DFT results

Ba3MgTe4 (space group I-43m, #217) by GGA-PBE → atomic volume 37.0 Å³ per atom
Fe2RhRu (space group Fm-3m, #225) by r²SCAN → atomic volume 13.4 Å³ per atom
BeC2Na2O6 (space group P-1, #2) by r2SCAN+rVV10 → modulus of rigidity (G) 17 GPa, modulus of elasticity 42 GPa
I2K6OSe (space group Fm-3m, #225) by r²SCAN → formation enthalpy -1.39 eV per atom
LuAgTe2 (space group P21/m) by r2SCAN+rVV10 → theoretical density 7.59 g/cc, energy relative to the most stable decomposition products 28 meV/atom, E_coh per atom 4.14 eV per atom [lab value: LuAgTe2 (trigonal, CuScS2 type, P3m1): density = 8.06 g/cm³ (X-ray)]
Li4Ni3Cu2Ge3 (space group P3m1) by r²SCAN → net spin moment 0.00 μB/atom
CsPbCl3 (cesium lead chloride) (space group C2/c, #15) by HSE → computed minimum direct band gap 4.76 eV
Ac2VReO6 (space group Fm-3m) by r²SCAN → net spin moment 0.00 μB/atom
SeTa8Zr (space group P4/nmm, #129) by GGA-PBE → atomic volume 19.2 Å³ per atom
Ca3La2Sb4 (space group P-3m1, #164) by r2SCAN+rVV10 → formation enthalpy -1.18 eV per atom
Pt3Sn (space group I4/mmm, #139) by GGA-PBE → formation enthalpy -0.34 eV per atom [lab value: Pt3Sn (Pm-3m): formation enthalpy = -200.8 kJ/mol (298 K, direct calorimetry)]
Co3O4 (space group P2/m) by r2SCAN+rVV10 → formation enthalpy -1.24 eV per atom [lab value: Co3O4 (Fd-3m): formation enthalpy = -892 kJ/mol (298 K, thermochemical tables)]